the RPA on formation and cohesion (on r²SCAN's orbitals) run on orthorhombic perovskite lanthanum yttrium oxide finished: formation energy in the random phase approximation = -3.75 eV per atom
the RPA on formation and cohesion (on r²SCAN's orbitals) run on zirconium titanate (P2/c, monoclinic) (remark: from hcp Zr and hcp Ti) finished: formation energy in the random phase approximation = -3.45 eV per atom [observed: ZrTiO4 (alloy, Pbcn): formation enthalpy -2024 kJ/mol (298.15 K, oxide-melt solution calorimetry)]
the RPA on formation and cohesion (on r²SCAN's orbitals) run on Sc3B4C (C2/m) finished: formation energy in the random phase approximation = -0.78 eV per atom, atomisation energy per atom within the random phase approximation (RPA) = 5.94 eV per atom
the RPA on formation and cohesion (on r²SCAN's orbitals) run on CsCl-type RuV finished: formation energy in the random phase approximation = -0.27 eV per atom